{"compound": "P3Si5Zr4", "space_group": "Pm", "method": "LDA", "volume per atom [A^3/atom]": 16.3}
{"compound": "BO4P", "space_group": "I222", "observed": "BO4P (P3121): volume = 9.48 Å³/atom (diffraction)", "method": "PBE+D3(BJ)", "volume per atom [A^3/atom]": 11.7}
{"compound": "AsNi6P3Sc", "space_group": "P-6m2", "method": "MACE-MPA-0 (machine-learned potential)", "volume per atom [A^3/atom]": 12.4}
{"compound": "ordered MgS0.625Se0.375", "space_group": "P3m1", "method": "MACE-MPA-0 (machine-learned potential)", "volume per atom [A^3/atom]": 24.7}
{"compound": "CuAu-type InMg", "system": "-1% isotropic strain within the (110) plane", "observed": "unstrained InMg (P4/mmm): volume = 23.03 Å³/atom (diffraction)", "method": "AM05", "volume per atom [A^3/atom]": 22.4}
{"compound": "ordered Ge0.5Si2.5N4", "space_group": "R-3m", "method": "GFN1-xTB (tight binding)", "volume per atom [A^3/atom]": 9.2}
{"compound": "S6Sn2Zr", "space_group": "C2/m", "method": "SevenNet-0+D3(BJ) (machine-learned potential)", "volume per atom [A^3/atom]": 22.1}
{"compound": "Y3InN4", "space_group": "Cmmm", "method": "PBEsol", "volume per atom [A^3/atom]": 13.9}